Computed values

A sheet of Mo4STe7 (space group Pm) (1 layer) was studied in vdW-DF-cx (remark: doubtful), where its work function equals 4.48 eV.
The (100) facet of Rh₂Co₄Ni (space group Imm2, #44) (5.2 Å film) was studied in GGA-PBE, where its net moment equals 1.39 μB per atom.
Within GGA-PBEsol, the (100) facet of PtPdSi (space group I4̄m2, #119) (6.1 Å film) is found to have a work function of 4.97 eV.
The (100) facet of Si₂CGe (space group Pmn2₁, #31) (5.2 Å film) was studied in GGA-PBEsol, where its work function equals 4.78 eV.
Within GGA-PBEsol, Y3BiO4SeS (space group Amm2) is found to have a volume of 17.0 Å³ per atom.
Within DFT-LDA, Sr₂HfZrS₄O₂ (space group C2/m, #12) is found to have a mean distance from O to its 2 nearest neighbours of 2.053 Å and a mean distance from S to its 2 nearest neighbours of 2.485 Å.
Within SevenNet-0 (machine-learned potential), a neutral v_P center (next to 3 B and 1 Ga) in GaBP₂ (space group R3m, #160) (under +1% of biaxial strain in the (0001) plane ({111} on the underlying cubic axes), 28-atom cell, from the pure elements) is found to have a defect formation energy of 2.15 eV.
A (110) film of WSi₂ (about 9 Å thick) was studied in GGA-PBEsol, where its lattice constant a equals 4.535 Å, its lattice constant b equals 7.827 Å, its mean distance to the nearest neighbour equals 2.525 Å and its height between the outermost atoms equals 6.909 Å.
A neutral v_P center in ZB InP (32-atom cell) was studied in PBE+D3(BJ) (remark: doubtful), where its net spin moment of the cell equals 0.000 μB and its largest spin moment on one atom equals 0.000 μB.
Within vdW-DF-C09, La7Sc (space group P-6m2) is found to have a density of states within about 0.4 eV of the Fermi level of 1.753 states/eV per atom.
Within PET-OMat-S (machine-learned potential), a neutral La-on-Ir antisite in La2Ir2I (space group P63/mmc) (30-atom cell, from the pure elements) is found to have a defect formation energy of 2.23 eV.
Within BLYP, Cs2FI (space group P4/mbm) is found to have an energy of formation of -2.35 eV per atom.
Within optB88-vdW, the (110) facet of PtAgCuZn (space group Pmm2, #25) (4.5 Å film) (remark: doubtful: it includes the strain energy of another functional's geometry) is found to have a surface energy of 1.12 J/m².
The (112̄0) facet of InGaAsSb (space group P3m1, #156) (6.4 Å film) was studied in DFT-LDA, where its ionization potential equals 5.10 eV.
Within optB86b-vdW, the (110) facet of rock-salt ZrC (space group Fm3̄m, #225) (8.3 Å film) is found to have a density of states within about 0.2 eV of the Fermi level of 0.455 states/eV per atom.
A Mo_Ta center (site 1 of 2) in YScTa₂O₈ (space group P2, #3) (1 in 4) was studied in optB88-vdW, where its net spin moment of the cell equals 1 μB and its largest spin moment on one atom equals 0.718 μB.
Within PET-OMAD-S (machine-learned potential), a sheet of Ga₆Te₃SeS₂ (remark: doubtful: the cell and its end members may not have kept one structure) is found to have an energy of mixing from Ga2TeSe and Ga2TeS as such sheets of -1.777 meV/atom.
In the lab, MoSi2 (I4/mmm) shows a work function of 4.5 eV. The (0001) facet of hexagonal MoSi₂ (13.1 Å film) was studied in HSE06 hybrid DFT, where its work function equals 4.10 eV.
A Sb_Se center in 1T-TiSe₂ (1 in 18) was studied in GFN1-xTB (tight binding) (remark: doubtful: it relaxed to a cell whose proportions differ from the given one's by over 8%), where its density of states within about 0.4 eV of the Fermi level equals 1.009 states/eV per atom.
Within GGA-PBEsol, an As_Si center (next to 6 Co, 1 Ru and 6 Si) in Co₃RuSi₄ (space group R3, #146) (1 in 16) is found to have a net spin moment of the cell of 2.28 μB and a largest spin moment on one atom of 0.202 μB.
K₄Pb₂P₂BrCl (space group Immm, #71) was studied in GGA-PBE (remark: doubtful: the cell and its end members may not have kept one structure), where its energy of mixing from K2PbPCl and K2PbPBr in the Cmmm structure equals -2.072 meV/atom.
Within GGA-PBEsol, the (101̄0) facet of AcN (space group P6₃mc, #186) (7.3 Å film) is found to have an electron affinity of 1.89 eV.
Within GGA-PBE, the (100) facet of InAg₃ (space group I4/mmm, #139) (8.4 Å film) is found to have a surface energy of 0.78 J/m².
Measurements on In2O3 (Ia-3) find an electron affinity of 4.3 eV. Within HSE06@PBE, the (0001) facet of corundum-type In₂O₃ (4.9 Å film) is found to have an electron affinity of 4.06 eV.
Within HSE06 hybrid DFT, a neutral v_P center in InAlPSb (space group R3m, #160) (28-atom cell) is found to have a largest spin moment on one atom of 0.075 μB.
Within GGA-PBE, the (001) facet of PdNiGeSi (space group P2₁/m, #11) (12.0 Å film) is found to have a calculated band gap of 0.00 eV.
Within r2SCAN meta-GGA, a neutral Hᵢ center in ordered Sc₀.₅Al₀.₅N (space group R3̄m, #166) (28-atom cell) is found to have a calculated widest gap near the Fermi level of 1.326 eV and a calculated gap between filled and empty levels of 0.000 eV.
The (100) facet of Sc₂InN₃ (space group C2/m, #12) (6.8 Å film) was studied in GGA-PBE, where its electron affinity equals 3.17 eV.
The (010) surface of TiPdSi2 (space group Pmn21) (5.7 Å film) was studied in GGA-PBEsol, where its calculated band gap equals 0.00 eV.
As measured, GaSe (P-6m2) has a formation enthalpy of -159 kJ/mol (298 K). Within r2SCAN+rVV10, δ-GaSe (remark: doubtful: it includes the strain energy of another functional's geometry) is found to have an energy of formation of -0.67 eV per atom.
A neutral Taᵢ center in TaWSe₂Te₂ (space group P3m1, #156) (24-atom cell, from the pure elements) was studied in PET-OMAD-S (machine-learned potential) (remark: doubtful: it includes the strain energy of another functional's geometry), where its defect formation energy equals 2.82 eV.
Within DFT-LDA, a neutral v_C center (next to 4 Ta and 2 W) in TaWC₂ (space group Pmm2, #25) (32-atom cell, from the pure elements) (remark: doubtful: it includes the strain energy of another functional's geometry) is found to have a defect formation energy of 1.56 eV.